Simulation summary

Q: What does MACE-MPA-0 (machine-learned potential) give for Ba2LuPdO6 (space group Fm-3m)?
A: The mean atomic volume is 15 A^3/atom.

Q: What does DFT-LDA give for Sn2TaSe4Te2 (space group C2/m)?
A: The electronic DOS in a window of about ±0.2 eV centered on the Fermi energy is 0.510 states/eV per atom.

Task: estimate the HISS+SOC result for CdCu (space group P4/mmm).
Answer: electronic DOS in a window of about ±0.2 eV centered on the Fermi energy 0.207 states/eV per atom and average electron speed at the Fermi level 16.89 10⁵ m/s

Task: estimate the PET-OMAD-S (machine-learned potential) result for B3 MgSe ((001) plane strained biaxially by +2.4%).
Answer: isotropic average of the lattice thermal conductivity tensor at 300 K 15.29 W/m·K, lattice contribution to the thermal conductivity normal to the c axis at 300 K 15.60 W/m·K, c-axis lattice thermal conductivity at 300 K 14.67 W/m·K and average lattice thermal conductivity of the isotopically pure crystal at 300 K 16.21 W/m·K

Task: estimate the DFT (PBEsol) result for rocksaline MgMoN2 ((10-10) plane strained biaxially by +4.5%).
Answer: calculated bandgap 0.6 eV

Task: estimate the r2SCAN meta-GGA result for BaGeO3 (space group R-3) (ε_biax = +1% in the (11-20) plane, all other strains zero).
Answer: mean distance to the closest neighbouring atom 2.046 Å, minimum first-shell distance around Ba 2.502 Å and largest Ba–ligand distance in the first coordination shell 2.507 Å

Task: estimate the WC result for ordered FrZn0.5Cd0.5I3 (space group P-3m1).
Answer: calculated minimum vertical band gap 1.984 eV

Task: estimate the DFT (PBEsol) result for Pt2Ge (space group P63/mmc) (at the lattice parameters of Ni2Ge) (remark: without LO-TO splitting).
Answer: maximum zone-center phonon frequency (no LO-TO splitting) 364 cm-1

Task: estimate the r2SCAN meta-GGA result for YNi3Al4 (space group Im-3m).
Answer: mean atomic volume 15 A^3/atom

Q: What does vdW-DF2 give for MoC (space group Cmcm)?
A: The mean atomic volume is 12 A^3/atom.

Q: What does BEEF-vdW give for VHf2S2Se4 (space group C2)?
A: The formation enthalpy is -1.2 eV atom⁻¹.

Q: What does DFT (PBEsol) give for wurtzite MgTe (space group P63mc) (at 4 GPa)?
A: The mean atomic volume is 31 A^3/atom.
In the lab, MgTe (P63mc) at ambient pressure shows a volume of 32.42 Å³/atom (diffraction).

Task: estimate the r2SCAN meta-GGA result for Sn2Ge2SSe3 (space group Pm) (+3% biaxial strain in the (001) plane).
Answer: calculated minimum vertical band gap 1.294 eV

Task: estimate the CAM-B3LYP result for MgO2 (space group Pnnm).
Answer: calculated bandgap 9.4 eV
In experiments on MgO2 (Pa-3), the optical gap is 4.41 eV (nanostructure, UV-Vis absorption).

Q: What does DD-r²SCANH give for elpasolite-type Cs2NaAlF6 ((001) plane strained biaxially by -2%)?
A: The calculated minimum vertical band gap is 12.61 eV.

Task: estimate the DFT-LDA result for V3WRu2 (space group P4/mmm).
Answer: formation enthalpy -0.2 eV atom⁻¹

Task: estimate the PET-OMat-S (machine-learned potential) result for ordered Hf0.25Zr0.75O2 (space group P2/m).
Answer: mean atomic volume 13 A^3/atom

Q: What does r2SCAN meta-GGA give for BaAg2Si2 (space group I4/mmm) ((110) plane strained biaxially by +2%)?
A: The mean atomic volume is 22 A^3/atom.

Q: What does DFT (PBEsol) give for Al3GaO4 (space group P1) (+1.2% uniaxial strain along [001])?
A: The calculated minimum vertical band gap is 2.414 eV.

Task: estimate the DFT-LDA result for SrSnWO6 (space group P312).
Answer: average electron effective mass 0.66 mₑ

Q: What does HSE06 hybrid DFT give for Ba2NiGe (space group R3m)?
A: The calculated bandgap is 0.0 eV.

Q: What does HSE06 hybrid DFT give for FrKBr2 (space group R-3m) (at the lattice parameters of FrKI2) (remark: without LO-TO splitting)?
A: The maximum zone-center phonon frequency (no LO-TO splitting) is 79 cm-1.

Q: What does PET-OMat-S (machine-learned potential) give for ordered CaPdRuSi0.5Ge1.5 (space group C2)?
A: The formation enthalpy is -0.6 eV atom⁻¹.

Task: estimate the optPBE-vdW result for CaPd3B (space group P4mm).
Answer: lowest zone-center optical phonon frequency (negative if imaginary) 104.1 cm-1

Q: What does DFT (PBEsol) give for ZnVO3 (space group Cmcm)?
A: The elastic-constant Debye temperature T_D is 373.5 K.

Q: What does HSE06 hybrid DFT give for Ta2Pd (space group I4/mcm) (remark: doubtful: it includes the strain energy of another functional's geometry)?
A: The ΔE (vs. P4/nmm phase) is 179.4 meV atom⁻¹.

Q: What does r2SCAN meta-GGA give for FeB-type ZrGe?
A: The formation enthalpy is -0.9 eV atom⁻¹.

Task: estimate the DFT (PBEsol) result for CrBiO4 (space group C2/c) (remark: doubtful: it relaxed to a cell whose proportions differ from the given one's by over 8%).
Answer: formation enthalpy -1.6 eV atom⁻¹

Task: estimate the HSE06 hybrid DFT result for La2Rh2Ag (space group P2/m).
Answer: incompressibility 76 GPa

Task: estimate the DFT-LDA result for CaYPt2 (space group P4/mmm) (+0.75% axial strain in the [001] direction).
Answer: electronic DOS in a window of about ±0.2 eV centered on the Fermi energy 0.408 states/eV per atom, E(ε) − E(0) 0.350 meV atom⁻¹ and tension-positive uniaxial stress 0.611 GPa

Task: estimate the HSE06 hybrid DFT result for ordered Cu2Sn0.5Ge0.5S3 (space group Cm) ((100) plane strained biaxially by +1%).
Answer: mean atomic volume 20 A^3/atom

Task: estimate the SevenNet-0 (machine-learned potential) result for SrMn2Bi2 (space group I4/mmm) (at 0.5 GPa) (remark: doubtful: it relaxed to a cell whose proportions differ from the given one's by over 8%; without LO-TO splitting).
Answer: maximum zone-center phonon frequency (no LO-TO splitting) 159 cm-1